Computed values

According to r2SCAN+rVV10, ErAsSe (space group Pnma, orthorhombic) (remark: 4f moments left out) has a net magnetic moment of 0.00 μB per atom.

At the r²SCAN level, a (110)-oriented Al2Ba3P4 surface (space group Pnma, orthorhombic) shows a surface energy of 0.61 J/m².

According to r2SCAN+rVV10, the (0001) surface of Ir2Pt (space group P-3m1) has a surface energy of 2.38 J/m².

At the r2SCAN+rVV10 level, Ga2TeSe2 (space group Cc, monoclinic) shows a volume of 26.7 Å³ per atom. In the lab, Ga2TeSe2 (I41md) shows a volume of 28.26 Å³/atom (diffraction).

According to r²SCAN, SnAs3 (space group R-3m, rhombohedral) has a shear modulus of 25 GPa and a Young's modulus of 62 GPa.

According to r²SCAN, Ti3Ba3O8 (space group C2/m, monoclinic) (remark: the magnetic order is undecided) has a largest atomic moment of 0.41 μB, a magnetisation of 0.12 T, a size of the spin polarisation at Fermi level of 95 % and a lead of parallel spins over the best other order of 3 meV per magnetic atom.

At the r²SCAN level, Cs4RhO5 (space group I4) shows a density of 5.17 g/cm³, an energy above competing phases of 26 meV/atom and a cohesive energy of 3.43 eV/atom.

According to r2SCAN+rVV10, Sr4Hf3O10 (space group I4/mmm) has a density of 7.11 g/cm³, an energy above competing phases of 33 meV/atom and a cohesive energy of 6.92 eV/atom.

According to r²SCAN, GaMg2SbN4 (space group Pmn2_1, orthorhombic) has a shear modulus of 75 GPa and a Young's modulus of 191 GPa.

At the r²SCAN level, NaAu4In2 (space group I4/mmm) shows a volume of 20.4 Å³ per atom.

According to r²SCAN, the (10-11) surface of Ag24S8BrF7 (space group R3) (remark: perhaps lowered by a distortion) has a surface energy of 0.29 J/m².

According to r2SCAN+rVV10, GaZn3Li (space group Cmcm, orthorhombic) has a volume of 14.8 Å³ per atom.